Comparing methods with experiment: volume

Na2Li2B2O5 (Cmcm)
- calculated, r²SCAN: 9.93 Å³/atom
- experiment: 10.07 Å³/atom (296 K, diffraction)

Cs2HgBr4 (P21/c)
- calculated, r2SCAN+rVV10: 39.16 Å³/atom
- calculated, r²SCAN: 41.47 Å³/atom
- experiment: 40.00 Å³/atom (213 K, diffraction)

CaPtIn (Pnma)
- calculated, PBE: 22.95 Å³/atom
- calculated, r2SCAN+rVV10: 22.06 Å³/atom
- calculated, r²SCAN: 22.38 Å³/atom
- experiment: 22.16 Å³/atom (diffraction)

Cu3Sn (Cmcm)
- calculated, r²SCAN: 14.03 Å³/atom
- experiment: 14.28 Å³/atom (293 K, diffraction)
- experiment: 14.29 Å³/atom (293 K, diffraction)

C14H8Ag2N8 (P-1)
- calculated, r2SCAN+rVV10: 10.82 Å³/atom
- experiment: 11.72 Å³/atom (293 K, diffraction)

InSb-I
- calculated, r²SCAN: 35.24 Å³/atom
- calculated, LDA: 33.71 Å³/atom
- calculated, PBEsol: 34.65 Å³/atom
- calculated, PBE: 36.53 Å³/atom
- calculated, PBE0: 34.93 Å³/atom
- experiment: 33.85 Å³/atom (diffraction)

Na6Sn2Se7 (C2/c)
- calculated, r2SCAN+rVV10: 27.41 Å³/atom
- experiment: 28.09 Å³/atom (diffraction)

Heusler ScPd2Sn (Fm-3m)
- calculated, PET-OMat-S (machine-learned potential): 17.89 Å³/atom
- calculated, r²SCAN: 17.48 Å³/atom
- calculated, PET-OMAD-S (machine-learned potential): 17.08 Å³/atom
- calculated, LDA: 16.61 Å³/atom
- calculated, PBE: 17.89 Å³/atom
- experiment: 17.19 Å³/atom (diffraction)

KIn(C2O4)2·4H2O (I41/a)
- calculated, r2SCAN+rVV10: 10.23 Å³/atom
- experiment: 10.54 Å³/atom (diffraction)

RbPb2P5O15 (Pc)
- calculated, r²SCAN: 14.33 Å³/atom
- experiment: 14.37 Å³/atom (296 K, diffraction)

HoIn3 (Pm-3m)
- calculated, SevenNet-0 (machine-learned potential): 24.97 Å³/atom
- calculated, r²SCAN: 24.16 Å³/atom
- calculated, BEEF-vdW: 26.18 Å³/atom
- calculated, PBE: 24.93 Å³/atom
- calculated, PBEsol: 23.71 Å³/atom
- experiment: 23.91 Å³/atom (diffraction)
- experiment: 23.86 Å³/atom (diffraction)

C5H4Br13Cu5N (P-1)
- calculated, r2SCAN+rVV10: 20.79 Å³/atom
- experiment: 21.34 Å³/atom (295 K, diffraction)